Simulation summary

cubic perovskite potassium zinc fluoride, neutral vacant Zn site, 35-atom cell by r2SCAN+D3(BJ) → net spin moment of the cell 2 μB, largest spin moment on one atom 0.121 μB
NbVO5 (Pmn21), (1 0 0) slab, 3.7 Å film by DFT (PBE) → mean distance to the nearest neighbour 1.742 Å, distance between the film's outermost nuclei 2.615 Å, shortest distance between two atoms 1.611 Å
RuMnO4 (Cmmm), (0 1 0) slab, 9.6 Å film by DFT (PBE) (remark: doubtful) → work function 6.0 eV
CoRhAl4 (R-3m), (11-20) slab, 4.1 Å film by DFT (PBE) → work function 4.3 eV
AuCu3Sn4 (C2) by DFT-LDA → density of states within about 0.4 eV of the Fermi level 0.328 states/eV per atom
RbInTe2 (I4/mcm), (1 0 1) slab, 8.5 Å film by HSE06@PBE → theoretical smallest direct gap 2.306 eV
orthorhombic tridymite (silica) (C2221), (1 1 0) slab, 4.4 Å film by HSE06@PBE → theoretical smallest direct gap 7.236 eV; vs experiment: bulk SiO2 (P42/mnm): optical gap = 8.75 eV (single crystal, 290 K, optical absorption threshold)
alpha-GeSe (Pnma), sheet, 3 layers by HSE06@PBE → theoretical band gap 1.6 eV; vs experiment: GeSe (Pnma): band gap = 1.26 eV (nanostructure, 4 layers, diffuse reflectance)
Ca2AsBr (P3m1) by DFT (PBE) → volume 32 Å³/atom
ordered Cd0.75Zn0.25Se (Cm), (0 1 0) slab, 10.5 Å film by rSCAN → electron affinity 4.2 eV
LuN (Fm-3m), (001) surface, 11.7 Å film by TPSS → electron affinity 3.0 eV
PdNiSi2 (Pmc21) by DFT (PBE) → formation energy -0.5 eV/atom
ordered GaSe0.5S0.5 (R3m), free-standing 2D crystal, 3 layers by DFT-LDA (remark: doubtful) → ionization energy 6.1 eV
ordered Hf0.5Ti0.5Ge0.5Si0.5O4 (I-4m2) by SevenNet-l3i5 (machine-learned potential) (remark: doubtful: the cell and its end members may not have kept one structure) → energy of mixing from HfGeSi2O8 and HfGeTi2O8 in the I-4m2 structure 64.05 meV/atom
WZ aluminum arsenide, (10-10) slab, 13.9 Å film by DFT-LDA → electron affinity 4.0 eV; vs experiment: AlAs (zincblende, F-43m): electron affinity = 3.5 eV (298 K)
CuPt-ordered In0.5Ga0.5P (R3m), (11-20) slab, 4.0 Å film by HSE06@PBE → ionization energy 6.0 eV
Ga5AlP3As3 (P1), neutral vacant P site (site 2 of 3), 36-atom cell, from the pure elements by RPBE (remark: doubtful: it includes the strain energy of another functional's geometry) → formation energy 2.7 eV
GeSb2Se2Te2 (R3m), neutral Te vacancy (next to 3 Ge and 3 Sb), 28-atom cell by HSE06@PBE → theoretical widest gap near the Fermi level 0.500 eV, theoretical gap between filled and empty levels 0.500 eV
manganese(II) oxide, film with its surfaces parallel to the (001) planes, about 11 Å thick, with Cu for the outermost Mn by DFT (PBEsol) → density of states within about 0.2 eV of the Fermi level 0.395 states/eV per atom, spin polarisation near the Fermi level 49.27 %, largest spin moment on one atom 4.254 μB
ZrTiTe2P, free-standing 2D crystal by DFT (PBEsol) → mean distance to the nearest neighbour 2.635 Å, height between the outermost atoms 6.558 Å, lattice constant a 3.680 Å, lattice constant b 6.393 Å, mean distance from Ti to its 6 nearest neighbours 2.652 Å, mean distance from Zr to its 6 nearest neighbours 2.708 Å
Ga6Te3SeS2, free-standing 2D crystal by DFT-LDA (remark: doubtful) → electron affinity 3.9 eV
MnZn5O6 (P3m1) by DFT (PBE) → density of states within about 0.4 eV of the Fermi level 0.058 states/eV per atom, spin polarisation near the Fermi level 66.58 %, largest spin moment on one atom 3.849 μB
Hf5GeN8 (R-3m) by BLYP (remark: doubtful: it includes the strain energy of another functional's geometry) → energy of mixing from Ge3N4 and Hf3N4 in the Fd-3m structure 95.12 meV/atom
GeSiN2O (Cm), neutral vacant N site (next to 1 Ge and 2 Si), 30-atom cell by DFT (PBE) → net spin moment of the cell 1 μB, largest spin moment on one atom 0.165 μB
TiSnTe4 (Imma), (1 1 0) slab, 11.4 Å film by AM05 → work function 4.6 eV
ordered CdS0.5Se0.5 (Pmc21), (0 1 0) slab, 21.9 Å film by DFT (PBEsol) → mean distance to the nearest neighbour 2.547 Å, distance between the film's outermost nuclei 19.97 Å, shortest distance between two atoms 2.509 Å
LiNbO3-type lithium tantalate by RPBE → volume 11 Å³/atom; vs experiment: volume = 10.57 Å³/atom (293 K, diffraction)
ordered Ge0.375Si0.625 (Cm), neutral vacant Ge site (site 2 of 3), 32-atom cell, Ge-rich by DFT (PBEsol) → formation energy 3.3 eV
Na4IrO4 (I4/m), (0 0 1) slab, 7.0 Å film by DFT (PBEsol) → work function 3.3 eV
ordered Cd0.5Mg0.5Te (P3m1), (11-20) slab, 4.6 Å film by DFT (PBEsol) → ionization energy 5.8 eV
ordered CaHf0.5Zr0.5S3 (R3), neutral native Zr interstitial, 30-atom cell, from the pure elements by DFT (PBE) → formation energy -1.0 eV
TiSnS4 (C2/m) by PBE+D3(BJ) → density of states within about 0.4 eV of the Fermi level 0.209 states/eV per atom